Ga5Al3Te8 (space group P3m1) / PBE0@PBE / theoretical band gap 1.46 eV
copper indium aluminum oxide Cu2InAlO4 (space group P-3m1) / hybrid DFT (HSE06) / theoretical band gap 1.46 eV
Zn2SSe (space group R3m), at 1 gigapascals / HSE06@PBE / theoretical band gap 2.66 eV
zinc cadmium telluride ZnCdTe2 (space group P-4m2), at 3 gigapascals / DFT (r2SCAN) / theoretical band gap 1.57 eV
Nb3VO8 (space group Cmmm) / DFT-PBE / theoretical band gap 0.00 eV
InGa5As3Bi3 (space group P3m1) / DFT (r2SCAN) / theoretical band gap 0.00 eV
Al3PAs2 (space group C222) / PBE+D4 / theoretical band gap 1.50 eV
hafnium zirconium oxide Hf3ZrO8 (space group Cmmm), at 2.5 gigapascals / PBE0@PBE / theoretical band gap 6.14 eV
Nb2O5 (space group I4/mmm), at 7.5 GPa / GLLB-SC / theoretical band gap 3.18 eV; vs lab value: Nb2O5 (U3O8 type) at ambient pressure: band gap = 3.3 eV
half-Heusler TiNiSn / GW (G0W0@PBEsol) / theoretical band gap 0.69 eV
LaFe2P2 (space group I4/mmm), +1.6% biaxial strain in the (001) plane / DFT (r2SCAN) / theoretical band gap 0.00 eV; vs lab value: unstrained LaFe2P2 (I4/mmm): band gap = 0 eV (a metal, no gap)
niobium molybdenum nitride NbMoN2 (space group P-3m1), at 15 gigapascals / DFT (r2SCAN) / theoretical band gap 0.00 eV
indium aluminum oxide InAlO3 (space group R32), under biaxial strain of +1% in the (0001) plane, other dimensions fixed / revPBE+D3(BJ) / theoretical band gap 2.21 eV
zirconium tantalum carbide ZrTa5C6 (space group P2/m), -1% biaxial strain parallel to (001) / WC / theoretical band gap 0.00 eV
SnSi3O8 (space group C2/m), -3% biaxial strain in the (010) plane / GLLB-SC / theoretical band gap 6.51 eV
strontium calcium hafnium oxide SrCaHf2O6 (space group P4/mmm) / DFT-PBEsol / theoretical band gap 3.61 eV